Compound; Space group; Case; measured; Method; Remark; Result
Ce7Ni3; P63mc; -; -; revPBE+D3; it relaxed far from the starting structure; "lattice constant a 9.258 Å; lattice constant c 5.870 Å"
tetragonal Na3PS4; P-421c; -; -; B3LYP; -; highest phonon at Γ with LO-TO splitting 553 cm⁻¹
zircon-type LuPO4; -; -; formation enthalpy -1956 kJ/mol (powder, 298.15 K, oxide-melt solution calorimetry); BLYP; -; formation energy -3.01 eV/atom
Cs2HfF6; No. 164; -; -; r²SCAN0; without LO-TO splitting; highest zone-center phonon frequency 595 cm-1
anglesite (PbSO4); -; -; -; MACE-MPA-0 (a learned potential that was trained on PBE), at its own relaxed structure and not DFT's; -; volume 14.2 Å³/atom
Co4Nb2O9; P-3c1; -; a = 5.174, c = 14.146 Å (297 K, diffraction); PBE+U; -; "lattice constant a 5.230 Å; lattice constant c 14.262 Å"
Sc2Co; I4/mcm; -; -; optB88-vdW; -; "spin moment of Sc 0.00 μB; spin moment of Co 0.00 μB"
KAg11V4O16; Pbca; -; -; revPBE; -; "lattice constant a 10.502 Å; lattice constant b 18.124 Å; lattice constant c 10.919 Å"
zinc-blende ZnSe; F-43m; -; shear modulus 28.9 GPa (polycrystal, ultrasonic pulse-echo overlap), Young's modulus 69 GPa, Poisson's ratio 0.28 (polycrystal, CVD), C11 90.09 GPa (single crystal, 298 K), C12 48.81 GPa (single crystal); PBE0; -; "isotropic shear modulus 29.6 GPa; isotropic Young's modulus 76.8 GPa; isotropic Poisson's ratio 0.296; elastic constant C11 87.6 GPa; elastic constant C12 50.4 GPa; elastic constant C13 50.4 GPa"
Rb2CO3; P21/c; -; -; B3LYP; -; computed band gap 5.07 eV
scheelite SrWO4; I41/a; on the r2SCAN structure; -; AFQMC; -; cohesive energy 6.41 eV per atom
rutile MgF2; P42/mnm; -; highest zone-centre phonon 511.2 cm⁻¹ (rutile, single crystal, 300 K, Raman spectroscopy); PET-OMAD, harmonic, on a structure that the potential relaxed and DFT didn't; without LO-TO splitting; highest zone-center phonon frequency 500 cm-1
Heusler Ru2MnSi; Fm-3m; -; a = 5.887 Å (L21, 298 K); MS2; -; lattice constant a 5.858 Å
alamosite (PbSiO3); -; -; formation enthalpy -2.3848 eV/atom (298 K, crystalline); PBE0; -; formation energy -2.24 eV/atom
C15 HfV2; -; -; Debye temperature 187 K (Laves phase, calorimetric); optB88-vdW; -; "longitudinal speed of sound 4.00 km/s; transverse speed of sound 0.556 km/s; Debye temperature 74.6 K"
Ni2NbAl; Fm-3m; -; -; DFT-PBEsol; -; volume 13.0 Å³/atom